First-principles data

Q: What does Stillinger-Weber (force field) give for cinnabar-type CdTe (space group P3121) (+0.5% uniaxial strain along [1-100]) (remark: without LO-TO splitting)?
A: The ω_max(Γ) is 142 cm⁻¹.
In experiments on unstrained CdTe (F-43m), the highest zone-centre phonon is 141 cm⁻¹ (Raman scattering).

Q: What does HSE06 give for Zr2RuSi2 (space group No. 71) (remark: without LO-TO splitting)?
A: The ω_max(Γ) is 441 cm⁻¹.

Q: What does HSE06 give for Eu3Mg2Cu2P4 (space group No. 164) (remark: without LO-TO splitting)?
A: The ω_max(Γ) is 340 cm⁻¹.

Task: estimate the r²SCAN result for CrB-type ZrSi (uniaxially strained by +2.4% along [010], zero transverse strain) (remark: without LO-TO splitting).
Answer: ω_max(Γ) 387 cm⁻¹

Task: estimate the PET-OMat-S (machine-learned potential) result for Ta3VCr8 (space group P-4m2) (remark: without LO-TO splitting).
Answer: ω_max(Γ) 412 cm⁻¹

Task: estimate the r²SCAN+D3(BJ) result for ordered AuBr0.5I0.5 (space group No. 113) (under 2 GPa) (remark: without LO-TO splitting).
Answer: ω_max(Γ) 237 cm⁻¹

Q: What does PBEsol give for TiMoSiC3 (space group No. 156) (remark: without LO-TO splitting)?
A: The ω_max(Γ) is 770 cm⁻¹.

Q: What does PBEsol give for VGaO3 (space group No. 148) (remark: without LO-TO splitting)?
A: The ω_max(Γ) is 663 cm⁻¹.

Task: estimate the SevenNet-0 (machine-learned potential) result for W (space group No. 191) (remark: without LO-TO splitting).
Answer: ω_max(Γ) 128 cm⁻¹

Task: estimate the PET-OMat-S (machine-learned potential) result for Zr2CoSi2 (space group No. 12) (remark: without LO-TO splitting).
Answer: ω_max(Γ) 407 cm⁻¹

Q: What does HSE06 give for MgTiCu4 (space group No. 65) (fixed MgTiAu4 cell) (remark: without LO-TO splitting)?
A: The ω_max(Γ) is 214 cm⁻¹.

Q: What does r²SCAN give for GaPbIO6 (space group No. 149) (+1% isotropic strain within the (0001) plane) (remark: without LO-TO splitting)?
A: The ω_max(Γ) is 688 cm⁻¹.

Task: estimate the PET-MAD-S 1.6 (machine-learned potential) result for ScAuAg (space group No. 107) (uniaxial [110] strain of +1%) (remark: without LO-TO splitting).
Answer: ω_max(Γ) 218 cm⁻¹

Q: What does PET-OMat-S (machine-learned potential) give for Mn2RuSi (space group Pmmm) (remark: without LO-TO splitting)?
A: The ω_max(Γ) is 357 cm⁻¹.

Q: What does MACE-MPA-0 (machine-learned potential) give for Ba2ScRuO6 (space group Fm-3m) (remark: not the ground state; without LO-TO splitting)?
A: The ω_max(Γ) is 718 cm⁻¹.

Task: estimate the r²SCAN result for Ba2AuIn3 (space group No. 8) (remark: without LO-TO splitting).
Answer: ω_max(Γ) 140 cm⁻¹

Task: estimate the LDA result for BaCuSb (space group No. 187) (remark: without LO-TO splitting).
Answer: ω_max(Γ) 185 cm⁻¹

Q: What does PBEsol give for Pb2Zn3S2Te3 (space group R3m) (remark: without LO-TO splitting)?
A: The ω_max(Γ) is 294 cm⁻¹.

Q: What does PBEsol give for LiZrIrSi (space group F-43m) (remark: without LO-TO splitting)?
A: The ω_max(Γ) is 428 cm⁻¹.

Task: estimate the PET-MAD-S 1.6 (machine-learned potential) result for MgHg4Se5 (space group I-4m2) (remark: without LO-TO splitting).
Answer: ω_max(Γ) 285 cm⁻¹

Q: What does PBEsol give for MgZnI2 (space group P63/mmc) (on the lattice of MgHgI2) (remark: without LO-TO splitting)?
A: The ω_max(Γ) is 295 cm⁻¹.

Q: What does MACE-MPA-0 (machine-learned potential) give for LaAgSb (space group No. 109) (remark: without LO-TO splitting)?
A: The ω_max(Γ) is 178 cm⁻¹.

Task: estimate the MACE-MPA-0+D3(BJ) (machine-learned potential) result for Sn3ZnO4 (space group Amm2) (-1% biaxial strain in the (001) plane) (remark: without LO-TO splitting).
Answer: ω_max(Γ) 511 cm⁻¹

Task: estimate the PET-OMat-S (machine-learned potential) result for LiTaRuSi (space group No. 216) (remark: without LO-TO splitting).
Answer: ω_max(Γ) 459 cm⁻¹